Simulation summary

Task: estimate the DFT (PBEsol) result for the neutral H interstitial in tetragonal HfZrTiGeO8 in I-4 (24 atoms per supercell, pure elements as reference).
Answer: defect formation energy 1.91 eV

In the lab, GaTe0.5Se0.5 (alloy, monoclinic, C2/m) shows a band gap of 1.8 eV (nanostructure, photoluminescence).
Q: What does r²SCAN+D3(BJ) give for rhombohedral ordered GaTe0.5Se0.5 in R3m?
A: The theoretical energy band gap is 0.68 eV.

Q: What does DFT (PBEsol) give for a C dopant on a N site (site 1 of 2) in beta-trisilicon tetranitride (1 of 16 replaced)?
A: The energy of substitution is 3.82 eV.

Task: estimate the PET-OMAD-S (machine-learned potential) result for the (11-20) face of rhombohedral SnZnSeTe in R3m (4.1 Å thin film).
Answer: specific surface energy 0.12 J m-2

Q: What does Stillinger-Weber (force field) give for CdZnS2 in P-4m2?
A: The volume per atom is 22.2 Å3/atom.

Q: What does DFT (PBEsol) give for monoclinic GaAlSe3 in Cm?
A: The theoretical energy band gap is 0.71 eV.

Q: What does DFT (PBE) give for a two-dimensional (2D) nanosheet of ZrTiSn2S8?
A: The alloy formation energy referenced to the corresponding ZrSnS4 and TiSnS4 sheets is 3.216 meV atom⁻¹.

Task: estimate the DFT (PBE) result for hexagonal Sc3CuS3Te2 in P-62m.
Answer: formation energy per atom -1.03 eV atom⁻¹

Task: estimate the r2SCAN meta-GGA result for a Br dopant on an O site in hexagonal titanium(IV) oxide in P6222 (16.7% Br doping).
Answer: net μ_spin per cell 1 μB and maximum atom-resolved spin moment 0.447 μB

Task: estimate the DFT (PBEsol) result for a S dopant on an As site (site 2 of 2) in rhombohedral ordered GaP0.5As0.5 in R3m (1 of 8 replaced).
Answer: energy of substitution 0.20 eV

Task: estimate the WC result for the (11-20) surface of AlBN2 in P3m1 (5.7 Å film).
Answer: E_vac − E_VBM 5.12 eV

Q: What does DFT (PBEsol) give for the (0001) surface of alpha-Ga2O3 in R-3c (6.7 Å film)?
A: The E_vac − E_VBM is 7.23 eV.

Task: estimate the DFT (PBEsol) result for the (0 0 1) face of orthorhombic MnFe2Co2 in Immm (6.1 Å thin film) (remark: doubtful).
Answer: work function φ 4.42 eV

Task: estimate the MACE-MPA-0+D3(BJ) (machine-learned potential) result for a neutral Te-site vacancy (site 5 of 6) in monoclinic ordered Cd0.5Hg0.5Te in Cm (36 atoms per supercell, pure elements as reference).
Answer: defect formation energy 1.52 eV

Q: What does DFT (PBEsol) give for tetragonal lead zirconate titanate 50/50 in P4mm?
A: The unit-cell parameter a is 3.989 Å and the unit-cell edge length c is 8.429 Å.

Q: What does PBE+D3(BJ) give for monoclinic SnPtSe4 in C2/m?
A: The electronic DOS in a window of about ±0.2 eV centered on the Fermi energy is 0.130 states/eV per atom.